Calculated properties

Crystal & Symmetry & System & Method & Remark & Result & lab value \\
\hline
TiBrCl & P4/nmm & - & rSCAN & - & net magnetic moment μ 0.67 μ_B/atom & - \\
WMo₂ & Cmmm & (010) slab, 13.2 Å thick & r2SCAN+rVV10 & - & D(E) averaged from about 0.2 eV below to about 0.2 eV above E_F 0.609 states/eV per atom & - \\
Sr₂ZnTeO₆ & Fm3̄m & - & MACE-MPA-0 (machine-learned potential) & - & G_VRH 61.01 GPa; VRH-averaged elastic modulus E 156.5 GPa; elastic tensor component C11 182.4 GPa; elastic tensor component C12 88.88 GPa; elastic tensor component C44 72.88 GPa; maximum zone-centre phonon frequency ω_max of the modelled cell 721.5 cm^-1 & - \\
PtS₂ & P3̄m1 & isolated sheet, N = 3 layers & SCAN & - & ionisation energy 5.62 eV & - \\
Cu₂SnS₃ & Cc & (010) slab, 17.1 Å thick & PBE & doubtful: it includes the strain energy of another functional's geometry & specific surface energy 0.46 J/m² & - \\
α-MoTe₂ & - & point defect Bi_Mo, -2% biaxial strain in the (0001) plane, 1/8 doping & rev-vdW-DF2 & doubtful & energy of substitution 3.39 eV & - \\
Pt₂Pd₄Si₃ & Amm2 & - & r2SCAN & - & a-axis length 3.614 Å; b 11.18 Å; unit cell dimension c 6.398 Å & - \\
Sc₃AlInN₅ & Imm2 & - & PBEsol & - & theoretical electronic band gap 0.76 eV & - \\
MnPS₃ & C2/m & isolated sheet, N = 2 layers & r2SCAN+rVV10 & not the ground state & largest local magnetic moment (spin contribution) 4.423 μB & - \\
GaAl₄P₅ & R3m & - & SCAN & doubtful: it includes the strain energy of another functional's geometry & E_f -0.69 eV atom⁻¹ & - \\
ScCu2InO4 & P-3m1 & - & LDA & - & G_VRH 43.19 GPa; VRH-averaged elastic modulus E 118.5 GPa; elastic tensor component C11 210.7 GPa; elastic tensor component C12 82.97 GPa & - \\
GeSiN₂O & P2₁ & (100) slab, 9.6 Å thick & PBEsol & - & specific surface energy 1.74 J/m² & - \\
SnSSe & C2/m & - & PBE+D3(BJ) & - & atomic volume 24.2 Å^3/atom & - \\
InGaN₂ & R3m & - & PBE & - & theoretical lowest direct band-gap energy E_dir 0.305 eV & In0.5Ga0.5N (alloy, wurtzite, P63mc): band gap 1.75 eV (film, 295 K, optical absorption) \\
Ca4As2Se & P-6m2 & - & PBE & - & reciprocal of the direction-averaged inverse hole effective mass 0.446 m_0 & - \\
Ni₃Au₂ & R3̄m & (101̄1) slab, 4.7 Å thick & PBEsol & - & net magnetic moment μ 0.37 μ_B/atom & - \\